DFT results

Nb3W5 in Im-3m, at the lattice parameters of V3W5; rMS-RPBEl; DOS near E_F (about ±0.2 eV): 0.414 states/eV per atom
TaW2Mo in Immm; PBEsol; atomic volume: 16.0 Å³ per atom
Co3CdN in Pm-3m; LDA (remark: doubtful: it includes the strain energy of another functional's geometry); formation energy: -0.12 eV per atom
In3Al2P2Sb3 in R3m; HSE06; calculated E_g: 0.29 eV
Sn6AsP5 in Cm; PET-OMat-S (machine-learned potential) (remark: doubtful: it includes the strain energy of another functional's geometry); E_mix (ref. SnP and SnAs, both C2/m): 0.749 meV per atom
RbAlTe2 in I4/mcm; TPSS; formation energy: -0.82 eV per atom
rock-salt strontia in Fm-3m, uniaxial [110] strain of -0.5%; rigid-ion Morse (force field); atomic volume: 17.0 Å³ per atom; vs measured: unstrained SrO (Fm-3m): volume = 17.01 Å³/atom (diffraction)
ScIn5N6 in P3m1; PBEsol; elastic tensor component C33: 203.0 GPa; elastic tensor component C44: 47.96 GPa; Poisson's ratio from the Hill-averaged bulk and shear moduli: 0.332; polycrystalline longitudinal sound velocity: 5.700 km s⁻¹; polycrystalline shear wave velocity: 2.860 km s⁻¹; elastic-constant Debye temperature T_D: 385.2 K
Hf3Ge3N8 in R-3m, -1.5% (11-20) biaxial strain; r2SCAN; frequency of the lowest Γ-point optical mode (negative values denote imaginary frequencies): 91.08 cm^-1; mean electronic dielectric constant ε_∞: 7.596; isotropically averaged refractive index n(λ → ∞): 2.756
CaLa2SnO6 in R3; HSE06; calculated minimum direct band gap: 5.755 eV
PtAg2CuAl4 in P3m1; vdW-DF-C09; DOS near E_F (about ±0.2 eV): 0.183 states/eV per atom
SrZn2AlSi in Imm2, on the lattice of CaZn2AlSi; r2SCAN; ⟨d_NN⟩: 2.621 angstrom; Sr-site bond length averaged over the 16 nearest neighbours: 3.275 angstrom
Zr2N2Se in P6_3/mmc, -1% (0001) biaxial strain; PBEsol; calculated E_g: 0.29 eV
CaCu4In in F-43m; PBEsol; DOS near E_F (about ±0.2 eV): 0.468 states/eV per atom; Hill shear modulus: 43.96 GPa; E_VRH: 114.9 GPa; elastic tensor component C11: 143.8 GPa; elastic tensor component C12: 76.66 GPa; elastic tensor component C44: 52.64 GPa
L11 PtCu, at 9 gigapascals; TM; atomic volume: 12.9 Å³ per atom
TiPt6Pd in P4/mmm, -2% (001) biaxial strain; r2SCAN; atomic volume: 14.8 Å³ per atom
CaGa2S2Te2 in C2; PBEsol; frequency of the lowest Γ-point optical mode (negative values denote imaginary frequencies): 43.73 cm^-1; mean electronic dielectric constant ε_∞: 6.816; isotropically averaged refractive index n(λ → ∞): 2.611
CaO4Br2 in Ccce; r2SCAN+rVV10 (remark: doubtful: it includes the strain energy of another functional's geometry); formation energy: -0.99 eV per atom
BaAlGaO4 in Cc; r2SCAN; low-frequency dielectric constant: 10.5
β-magnesium silver antimonide, +2.25% (100) biaxial strain; r2SCAN (remark: doubtful); maximum first-shell bond length around silver: 3.148 angstrom
LiY2AuO2Te2 in P-4m2, +2.4% uniaxial strain along [100]; LDA (remark: without LO-TO splitting); highest-frequency Γ mode without LO–TO splitting: 479 cm^-1
lithium peroxide in Pnma; PBEsol; atomic volume: 8.1 Å³ per atom; vs measured: LiO (P63/mmc): volume = 8.37 Å³/atom (diffraction)
Ga5P4As in Imm2; r2SCAN (remark: doubtful); electron effective mass: 0.34 mₑ
MgCd2SSe2 in P3m1; PBEsol (remark: doubtful: the gap is so narrow that the bands may be inverted); electron effective mass: 0.19 mₑ